Simulation summary

| Crystal | Symmetry | Functional | Remark | Bulk modulus divided by modulus of rigidity | Longitudinal sound velocity vL [km s⁻¹] | vt [km s⁻¹] | Debye velocity [km s⁻¹] | θD [K] | Minimum lattice contribution to the thermal conductivity [W/m·K] | experiment |
|---|---|---|---|---|---|---|---|---|---|---|
| NiIr2Ga3 | P4/mmm | DFT (r2SCAN) | metallic, and in good metals electrons carry most of the heat | 3.23 | 4.76 | 2.23 | 2.51 | 316 | 0.92 | - |
| NiPdZnAl | P4mm | DFT (r2SCAN) | metallic, and in good metals electrons carry most of the heat | 3.25 | 5.33 | 2.49 | 2.80 | 356 | 1.0 | - |
| GdPt2Si2 | P4/nmm | DFT (r2SCAN) | metallic, and in good metals electrons carry most of the heat | 3.60 | 4.41 | 1.99 | 2.24 | 258 | 0.70 | - |
| CN | Pnnm | DFT (r2SCAN) | - | 1.03 | 15.3 | 9.98 | 10.9 | 1779 | 5.9 | - |
| ScBi2 | I4/mmm | r²SCAN+rVV10 | metallic, and in good metals electrons carry most of the heat | 1.40 | 2.80 | 1.70 | 1.87 | 184 | 0.38 | - |
| Ca12MgAg5 | Immm | DFT (r2SCAN) | metallic, and in good metals electrons carry most of the heat | 2.23 | 3.79 | 2.01 | 2.25 | 210 | 0.43 | - |
| KCo2Se2 | I4/mmm | DFT (r2SCAN) | - | 1.68 | 3.86 | 2.23 | 2.47 | 267 | 0.61 | - |
| ordered Mg0.75Cd0.25O | Pmn21 | DFT (r2SCAN) | - | 2.90 | 6.59 | 3.20 | 3.60 | 458 | 1.3 | - |
| Cu2CdSiSe4 | I-42m | DFT (r2SCAN) | - | 2.58 | 4.35 | 2.20 | 2.46 | 260 | 0.61 | - |
| Sm4Fe3B6 | C2/m | DFT (r2SCAN) | metallic, and in good metals electrons carry most of the heat | 2.17 | 4.56 | 2.44 | 2.72 | 333 | 0.89 | - |
| Mg3Sb2 | C2/m | r²SCAN+rVV10 | - | 2.49 | 4.06 | 2.08 | 2.33 | 231 | 0.51 | Mg3Sb2 (P-3m1): longitudinal speed of sound 3.794 km/s (polycrystal, resonant ultrasound spectroscopy), transverse speed of sound 1.98 km/s, Debye temperature 241 K (single crystal, calorimetric, T^3 term of low-temperature heat capacity) |
| SrMg4Sn3 | P4/mmm | DFT (r2SCAN) | metallic, and in good metals electrons carry most of the heat | 1.55 | 4.46 | 2.63 | 2.91 | 288 | 0.60 | - |